DFT results

Crystal	Symmetry	measured	Theory	Average volume per atom [Å³ per atom]
LiTl	Pm-3m, no. 221	volume 20.27 Å³/atom (diffraction)	DFT (r2SCAN)	20.6
KInTe2	I-42d, no. 122	KInTe2 (I4/mcm): volume 33.53 Å³/atom (diffraction)	hybrid DFT (HSE06)	41.5
ordered Sn0.125Ge0.625Si0.25	I-4, no. 82	-	DFT (PBEsol)	23.4
Y3Ag2Al	P4/mmm	-	DFT (PBEsol)	22.9
T-YTaO4	I41/a, no. 88	YTaO4 (P2/c): volume 12.25 Å³/atom (diffraction)	hybrid DFT (HSE06)	12.3
ordered Zr2CTe0.5Se0.5	P-6m2, no. 187	-	DFT (r2SCAN)	17.4
MgZn4S3Se2	I-4m2	-	DFT (r2SCAN)	21.4
CaAg2Ge2	Fmmm	CaAg2Ge2 (I4/mmm): volume 20.49 Å³/atom (diffraction)	PET-OMat-S (machine-learned potential)	21.0
LaBr2	R3m, no. 160	LaBr2 (P63/mmc): volume 33.71 Å³/atom (diffraction)	rev-vdW-DF2	33.2
MgNb2C	Cm, no. 8	-	r2SCAN+SOC	16.0
ordered Ba1.5Ca1.5Mg	C2/m, no. 12	-	DFT (r2SCAN)	45.2
NbAl2W12	I4/m, no. 87	-	SevenNet-l3i5 (machine-learned potential)	16.2
Zn4Ga6Al5In	C2/m	-	DFT (PBEsol)	16.8
Cs2CuBrCl6	I4/mmm, no. 139	-	MACE-MPA-0 (machine-learned potential)	33.3
Cs2Mg2KTlTe4	Cm, no. 8	-	hybrid DFT (HSE06)	43.1
In2GaAl2As5	C2/m	-	DFT (PBEsol)	20.1
Ir4Pt4CuNi5	P-1, no. 2	-	DFT (r2SCAN)	13.3
LaGeI	P-3m1	-	rVV10	33.3
Sc5SiSe4	I4/m	-	DFT (PBEsol)	19.7
V6AlFeN2	Amm2, no. 38	-	hybrid DFT (HSE06)	11.1
KCdFBrCl	Pm	-	hybrid DFT (HSE06)	28.1
Na2AlScTeSe3	C2/m, no. 12	-	DFT (r2SCAN)	23.7
Zn3Tl2Se6	R3, no. 146	-	DFT (r2SCAN)	26.1
ordered In0.75Ga0.25Te0.5Se0.5	Pm, no. 6	-	r2SCAN+D4+SOC	31.9